{"compound": "HfTiO4", "space_group": "P2/c, #13", "method": "PET-OMat-S (machine-learned potential)", "directionally averaged lattice thermal conductivity κL at 300 K [W m⁻¹ K⁻¹]": 5.917, "isotropic average of the lattice thermal conductivity tensor at 300 K in the absence of isotopic disorder [W m⁻¹ K⁻¹]": 5.928}
{"compound": "Ga3AsP2", "space_group": "Cmc21", "method": "PET-OMat-S (machine-learned potential)", "directionally averaged lattice thermal conductivity κL at 300 K [W m⁻¹ K⁻¹]": 32.34, "isotropic average of the lattice thermal conductivity tensor at 300 K in the absence of isotopic disorder [W m⁻¹ K⁻¹]": 33.20}
{"compound": "beta-GaN", "observed": "GaN (wurtzite, P63mc): thermal conductivity 2.25 W/(cm K) (300 K)", "method": "GGA-PBEsol", "directionally averaged lattice thermal conductivity κL at 300 K [W m⁻¹ K⁻¹]": 202.1, "isotropic average of the lattice thermal conductivity tensor at 300 K in the absence of isotopic disorder [W m⁻¹ K⁻¹]": 280.1}
{"compound": "Ga2Te5", "space_group": "I4/m, #87", "method": "PET-MAD-S 1.6+D3(BJ) (machine-learned potential)", "directionally averaged lattice thermal conductivity κL at 300 K [W m⁻¹ K⁻¹]": 3.081, "in-plane (⊥ c) lattice thermal conductivity at 300 K [W m⁻¹ K⁻¹]": 2.674, "c-axis κ_lat at 300 K [W m⁻¹ K⁻¹]": 3.896, "isotropic average of the lattice thermal conductivity tensor at 300 K in the absence of isotopic disorder [W m⁻¹ K⁻¹]": 3.144}
{"compound": "LiHfRhSi", "space_group": "F-43m, #216", "method": "r²SCAN", "directionally averaged lattice thermal conductivity κL at 300 K [W m⁻¹ K⁻¹]": 16.85, "isotropic average of the lattice thermal conductivity tensor at 300 K in the absence of isotopic disorder [W m⁻¹ K⁻¹]": 17.06}
{"compound": "InSb", "system": "uniaxial [001] strain of -1.2%", "observed": "unstrained InSb (F-43m): thermal conductivity 17.5 W/(m K) (polycrystal, 300 K, less the electrons' part), thermal conductivity 20 W/(m K) (300 K); unstrained InSb (zincblende, F-43m): thermal conductivity 17 W/(m K) (298 K)", "method": "PET-OMat-S (machine-learned potential)", "directionally averaged lattice thermal conductivity κL at 300 K [W m⁻¹ K⁻¹]": 11.24, "in-plane (⊥ c) lattice thermal conductivity at 300 K [W m⁻¹ K⁻¹]": 11.30, "c-axis κ_lat at 300 K [W m⁻¹ K⁻¹]": 11.13, "isotropic average of the lattice thermal conductivity tensor at 300 K in the absence of isotopic disorder [W m⁻¹ K⁻¹]": 11.30}
{"compound": "B3PAsSb", "space_group": "Cm, #8", "system": "uniaxial [100] strain of -1.6%", "method": "PET-OMAD-S (machine-learned potential)", "directionally averaged lattice thermal conductivity κL at 300 K [W m⁻¹ K⁻¹]": 146.8, "isotropic average of the lattice thermal conductivity tensor at 300 K in the absence of isotopic disorder [W m⁻¹ K⁻¹]": 164.6}
{"compound": "Mg3ZnO4", "space_group": "C2/m, #12", "method": "r²SCAN", "directionally averaged lattice thermal conductivity κL at 300 K [W m⁻¹ K⁻¹]": 15.62, "isotropic average of the lattice thermal conductivity tensor at 300 K in the absence of isotopic disorder [W m⁻¹ K⁻¹]": 16.27}
{"compound": "ilmenite-type NaNbO3", "method": "PET-OMat-S (machine-learned potential)", "directionally averaged lattice thermal conductivity κL at 300 K [W m⁻¹ K⁻¹]": 3.832, "in-plane (⊥ c) lattice thermal conductivity at 300 K [W m⁻¹ K⁻¹]": 4.751, "c-axis κ_lat at 300 K [W m⁻¹ K⁻¹]": 1.995, "isotropic average of the lattice thermal conductivity tensor at 300 K in the absence of isotopic disorder [W m⁻¹ K⁻¹]": 3.833}
{"compound": "Cd2MgS3", "space_group": "P63mc", "method": "PET-MAD-S 1.6 (machine-learned potential)", "directionally averaged lattice thermal conductivity κL at 300 K [W m⁻¹ K⁻¹]": 9.526, "in-plane (⊥ c) lattice thermal conductivity at 300 K [W m⁻¹ K⁻¹]": 10.44, "c-axis κ_lat at 300 K [W m⁻¹ K⁻¹]": 7.694, "isotropic average of the lattice thermal conductivity tensor at 300 K in the absence of isotopic disorder [W m⁻¹ K⁻¹]": 9.873}
{"compound": "gamma-Si3N4", "system": "uniaxial [001] strain of +0.8%", "observed": "unstrained Si3N4 (P63/m): thermal conductivity 69 W/(m K) (in the basal plane, 300 K); unstrained Si3N4 (phase not stated): thermal conductivity 30 W/(m K) (bulk material); unstrained Si3N4 (β, P63/m): thermal conductivity 180 W/(m K) (along c, individual grain in sintered ceramic, thermoreflectance microscopy)", "method": "PET-OMAD-S (machine-learned potential)", "directionally averaged lattice thermal conductivity κL at 300 K [W m⁻¹ K⁻¹]": 110.3, "in-plane (⊥ c) lattice thermal conductivity at 300 K [W m⁻¹ K⁻¹]": 110.7, "c-axis κ_lat at 300 K [W m⁻¹ K⁻¹]": 109.5, "isotropic average of the lattice thermal conductivity tensor at 300 K in the absence of isotopic disorder [W m⁻¹ K⁻¹]": 113.7}
{"compound": "LiZrIrSn", "space_group": "F-43m, #216", "method": "r²SCAN", "directionally averaged lattice thermal conductivity κL at 300 K [W m⁻¹ K⁻¹]": 11.53, "isotropic average of the lattice thermal conductivity tensor at 300 K in the absence of isotopic disorder [W m⁻¹ K⁻¹]": 12.08}
{"compound": "ScZnAlO4", "space_group": "R3m, #160", "system": "uniaxial [0001] strain of -3.6%", "method": "r²SCAN", "directionally averaged lattice thermal conductivity κL at 300 K [W m⁻¹ K⁻¹]": 16.40, "in-plane (⊥ c) lattice thermal conductivity at 300 K [W m⁻¹ K⁻¹]": 19.49, "c-axis κ_lat at 300 K [W m⁻¹ K⁻¹]": 10.24, "isotropic average of the lattice thermal conductivity tensor at 300 K in the absence of isotopic disorder [W m⁻¹ K⁻¹]": 16.69}
{"compound": "wurtzite ZnO", "space_group": "P63mc", "observed": "thermal conductivity 54 W/(m K) (hexagonal, 300 K, mean over crystal axes), thermal conductivity 60 W/(m K) (wurtzite, in the basal plane), thermal conductivity 54 W/(m K) (single crystal, along c, 300 K)", "method": "PET-OMat-S (machine-learned potential)", "directionally averaged lattice thermal conductivity κL at 300 K [W m⁻¹ K⁻¹]": 47.51, "in-plane (⊥ c) lattice thermal conductivity at 300 K [W m⁻¹ K⁻¹]": 44.56, "c-axis κ_lat at 300 K [W m⁻¹ K⁻¹]": 53.42, "isotropic average of the lattice thermal conductivity tensor at 300 K in the absence of isotopic disorder [W m⁻¹ K⁻¹]": 52.11}
{"compound": "2H delafossite CuGaO2", "method": "GGA-PBEsol", "directionally averaged lattice thermal conductivity κL at 300 K [W m⁻¹ K⁻¹]": 28.34, "in-plane (⊥ c) lattice thermal conductivity at 300 K [W m⁻¹ K⁻¹]": 21.74, "c-axis κ_lat at 300 K [W m⁻¹ K⁻¹]": 41.53, "isotropic average of the lattice thermal conductivity tensor at 300 K in the absence of isotopic disorder [W m⁻¹ K⁻¹]": 28.87}
{"compound": "YNiSb", "space_group": "F-43m", "observed": "thermal conductivity 2.3 W/(m K) (300 K, lattice part)", "method": "r²SCAN", "directionally averaged lattice thermal conductivity κL at 300 K [W m⁻¹ K⁻¹]": 8.966, "isotropic average of the lattice thermal conductivity tensor at 300 K in the absence of isotopic disorder [W m⁻¹ K⁻¹]": 9.200}
{"compound": "chalcopyrite BeSiN2", "method": "PET-MAD-S 1.6 (machine-learned potential)", "directionally averaged lattice thermal conductivity κL at 300 K [W m⁻¹ K⁻¹]": 159.8, "in-plane (⊥ c) lattice thermal conductivity at 300 K [W m⁻¹ K⁻¹]": 152.2, "c-axis κ_lat at 300 K [W m⁻¹ K⁻¹]": 174.9, "isotropic average of the lattice thermal conductivity tensor at 300 K in the absence of isotopic disorder [W m⁻¹ K⁻¹]": 166.6}
{"compound": "Ba2ZrSnO6", "space_group": "Fm-3m", "system": "at 6 GPa", "method": "PET-MAD-S 1.6+D3(BJ) (machine-learned potential)", "directionally averaged lattice thermal conductivity κL at 300 K [W m⁻¹ K⁻¹]": 11.90, "isotropic average of the lattice thermal conductivity tensor at 300 K in the absence of isotopic disorder [W m⁻¹ K⁻¹]": 12.09}
{"compound": "AlN", "space_group": "R3m, #160", "system": "uniaxial [0001] strain of -0.8%", "observed": "unstrained AlN (P63mc): thermal conductivity 170 W/(m K) (packaging ceramic), thermal conductivity 180 W/(m K) (substrate ceramic)", "method": "PET-OMat-S (machine-learned potential)", "directionally averaged lattice thermal conductivity κL at 300 K [W m⁻¹ K⁻¹]": 201.4, "in-plane (⊥ c) lattice thermal conductivity at 300 K [W m⁻¹ K⁻¹]": 223.4, "isotropic average of the lattice thermal conductivity tensor at 300 K in the absence of isotopic disorder [W m⁻¹ K⁻¹]": 201.6}
{"compound": "InAlPSb", "space_group": "R3m, #160", "method": "PET-MAD-S 1.6 (machine-learned potential)", "directionally averaged lattice thermal conductivity κL at 300 K [W m⁻¹ K⁻¹]": 13.41, "in-plane (⊥ c) lattice thermal conductivity at 300 K [W m⁻¹ K⁻¹]": 14.68, "c-axis κ_lat at 300 K [W m⁻¹ K⁻¹]": 10.87, "isotropic average of the lattice thermal conductivity tensor at 300 K in the absence of isotopic disorder [W m⁻¹ K⁻¹]": 13.46}
{"compound": "GeSi5", "space_group": "P3m1, #156", "method": "PET-MAD-S 1.6 (machine-learned potential)", "directionally averaged lattice thermal conductivity κL at 300 K [W m⁻¹ K⁻¹]": 70.22, "in-plane (⊥ c) lattice thermal conductivity at 300 K [W m⁻¹ K⁻¹]": 80.58, "c-axis κ_lat at 300 K [W m⁻¹ K⁻¹]": 49.51, "isotropic average of the lattice thermal conductivity tensor at 300 K in the absence of isotopic disorder [W m⁻¹ K⁻¹]": 79.47}
{"compound": "MgZn2SSe2", "space_group": "Imm2, #44", "method": "PET-OMat-S+D3(BJ) (machine-learned potential)", "directionally averaged lattice thermal conductivity κL at 300 K [W m⁻¹ K⁻¹]": 11.09, "isotropic average of the lattice thermal conductivity tensor at 300 K in the absence of isotopic disorder [W m⁻¹ K⁻¹]": 11.54}
{"compound": "NaLiCo2O4", "space_group": "R-3m, #166", "system": "periodic 2/2 multilayer", "method": "r²SCAN", "directionally averaged lattice thermal conductivity κL at 300 K [W m⁻¹ K⁻¹]": 26.82, "in-plane (⊥ c) lattice thermal conductivity at 300 K [W m⁻¹ K⁻¹]": 36.99, "c-axis κ_lat at 300 K [W m⁻¹ K⁻¹]": 6.488, "isotropic average of the lattice thermal conductivity tensor at 300 K in the absence of isotopic disorder [W m⁻¹ K⁻¹]": 27.14}
{"compound": "Ga6As5Sb", "space_group": "P-4m2, #115", "method": "PET-OMat-S (machine-learned potential)", "directionally averaged lattice thermal conductivity κL at 300 K [W m⁻¹ K⁻¹]": 17.62, "in-plane (⊥ c) lattice thermal conductivity at 300 K [W m⁻¹ K⁻¹]": 19.53, "c-axis κ_lat at 300 K [W m⁻¹ K⁻¹]": 13.80, "isotropic average of the lattice thermal conductivity tensor at 300 K in the absence of isotopic disorder [W m⁻¹ K⁻¹]": 17.90}